Simulation summary

Calculations on MgPtAgGa (space group F-43m) with GGA-PBE yield a density of states within about 0.2 eV of the Fermi level of 0.326 states/eV per atom and a mean Fermi velocity of 10.07 10⁵ m/s.

With SCAN, we obtain for Sc₂BiTiO₆ (space group R32) (remark: doubtful) a density of states within about 0.2 eV of the Fermi level of 0.170 states/eV per atom and a spin polarisation near the Fermi level of 65.39 %.

With r2SCAN meta-GGA, we obtain for MgBi (space group P-6m2) (-1% biaxial strain in the (0001) plane) (remark: doubtful: it relaxed to a cell whose proportions differ from the given one's by over 8%) a lowest optical phonon at the zone centre (negative if imaginary) of 126.9 cm⁻¹.

With DFT-LDA, we obtain for AlBe (space group R3̄m) a formation energy of 0.27 eV per atom.

With PBE+rVV10L, we obtain for ReO3-type WO₃ a volume of 14.0 Å³ per atom. Measurements on WO3 (P21/c) find a volume of 13.22 Å³/atom (diffraction).

Calculations on ordered SnS₀.₇₅Se₀.₂₅ (space group R3̄m) with PET-OMAD-S (machine-learned potential) yield a volume of 24.3 Å³ per atom.

Calculations on TiAl3-type InPd₃ (space group I4/mmm) (started as I4/mmm (form 2)) with r2SCAN meta-GGA yield a bulk modulus of 161 GPa.

With MACE-MPA-0 (machine-learned potential), we obtain for Pb₂SeSO₆ (space group Pm) a formation energy of -1.33 eV per atom.

Calculations on RuCePO (space group P4/nmm) (at 20 GPa) with GGA-PBEsol yield a lattice constant a of 3.885 Å, a lattice constant c of 7.330 Å, a density of 8.650 g/cm³, a mean distance to the nearest neighbour of 2.268 Å, a shortest distance from P to its first shell of neighbours of 2.278 Å and a longest distance from P to its first shell of neighbours of 2.278 Å. Measurements on RuCePO (tetragonal ZrCuSiAs type, P4/nmm) at ambient pressure find a = 4.027 Å (powder XRD).

Calculations on wurtzite ZnTe (space group P63mc) with GGA-PBE yield a bulk modulus of 43 GPa. Measurements on ZnTe (zincblende, F-43m) find a bulk modulus of 51 GPa.

Calculations on ordered W₀.₅Mo₀.₅O₃ (space group Pmm2) (+1.5% biaxial strain in the (010) plane) with GGA-PBE yield a volume of 14.8 Å³ per atom.

Calculations on Pd₂SrAs₂ (space group P4/nmm) with MACE-MPA-0 (machine-learned potential) yield a formation energy of -0.78 eV per atom.